Simulation summary

At the r2SCAN level, trigonal AsCuS [P-3m1, No. 164] (in the CuAsSe lattice) shows a frequency of the lowest Γ-point optical mode (negative values denote imaginary frequencies) of 58.87 cm-1.
At the SOGGA level, hexagonal ordered Ta2Ga0.5Al0.5C [P-6m2, No. 187] shows a calculated band gap of 0.0 eV.
At the optB88-vdW level, hexagonal C6Mo5W [P-6m2, No. 187] shows an electronic DOS in a window of about ±0.4 eV centered on the Fermi energy of 0.228 states/eV per atom.
According to HSE06, Al4NP2As [Pmm2] (-0.5% uniaxial strain along [001]) has a calculated band gap of 1.6 eV.
At the r2SCAN+rVV10+SOC level, BaMgCu2 [R-3m] shows an atomic volume of 24 Å³ per atom.
According to r2SCAN, rock-salt MgSe [Fm-3m] (+2.4% uniaxial strain along [001]) has a D_calc of 4.131 g/cm^3, an average nearest-neighbor distance of 2.722 angstrom, a shortest center-to-vertex distance in the Se coordination polyhedron of 2.722 angstrom, a maximum distance from Se to its first-shell neighbors of 2.802 angstrom and an average strain perpendicular to the loading direction of -0.519 %. As measured, unstrained MgSe (rock salt, Fm-3m) has a density of 4.21 g/cm³.
According to TM, tetragonal K4Na4OSSe2 [I4mm, No. 107] (remark: doubtful: the cell isn't fully relaxed) has a formation energy from the elements of -1.1 eV/atom.
According to LDA, tetragonal Pd2Ti [I4/mmm, No. 139] (ε = +3% along [100], all other strain components zero) has an electronic DOS in a window of about ±0.2 eV centered on the Fermi energy of 0.674 states/eV per atom, an avg. Fermi velocity vF of 3.268 10⁵ m/s, a strain energy Es of 6.509 meV/atom and a uniaxial stress (+ tensile, − compressive) of 5.073 GPa.
At the PBEsol level, rock-salt indium monotelluride shows an atomic volume of 29 Å³ per atom. As measured, InTe (Fm-3m) has a volume of 29.22 Å³/atom (diffraction).
According to HSE06, PdAuAgIn [Pmmm] (remark: doubtful: it includes the strain energy of another functional's geometry) has a formation energy from the elements of -0.4 eV/atom.
According to HSE06, Ta5NbC4 [P4/m] has an atomic volume of 12 Å³ per atom.
At the HSE06 level, Ag6TeSe6 [R-3m] shows an electronic DOS in a window of about ±0.4 eV centered on the Fermi energy of 0.327 states/eV per atom.
According to HISS+SOC, cubic GeIrW [F-43m, No. 216] has an atomic volume of 17 Å³ per atom.
At the MVS level, rhombohedral BaLi4P2 [R-3m, No. 166] shows a me* of 0.47 m0.
At the BEEF-vdW level, trigonal Ba3NbO9SrTa [P3m1, No. 156] shows a calculated band gap of 3.2 eV.
According to HSE06, rhombohedral ordered Sr0.5Ca0.5S [R-3m, No. 166] has a calculated lowest direct bandgap of 4.126 eV.
According to PET-OMat-S (machine-learned potential), tetragonal ordered Hf0.5Ti1.5Cu [P4mm, No. 99] has a frequency of the lowest Γ-point optical mode (negative values denote imaginary frequencies) of 84.76 cm-1.
At the PBEsol level, Ca4ZnSe5 [R-3m] shows an atomic volume of 24 Å³ per atom.
According to HSE06, L12 Pt3Ti [Pm-3m, No. 221] (remark: doubtful) has an electronic DOS in a window of about ±0.2 eV centered on the Fermi energy of 0.215 states/eV per atom.
According to PBEsol, monoclinic Cu4KNb2S8Tl [Pm, No. 6] has a me* of 0.78 m0.
According to PBEsol, orthorhombic cobalt digermanide [Pnnm, No. 58] has an electronic DOS in a window of about ±0.2 eV centered on the Fermi energy of 0.522 states/eV per atom.
According to PBEsol, MgHgZnTe3 [Cm] has a bulk modulus K of 42 GPa.
According to HSE06, monoclinic ordered Cd0.5Hg0.25Zn0.25Se [Cm, No. 8] has a D_calc of 6.079 g/cm^3, an average nearest-neighbor distance of 2.567 angstrom, a lattice parameter a of 14.17 angstrom, a b lattice parameter of 4.263 angstrom, a unit-cell parameter c of 7.405 angstrom and a β (conventional cell) of 99.88 degrees.
According to TASK, rhombohedral ordered In0.8Ga0.2As0.4P0.6 [R3m, No. 160] has a me* of 0.11 m0.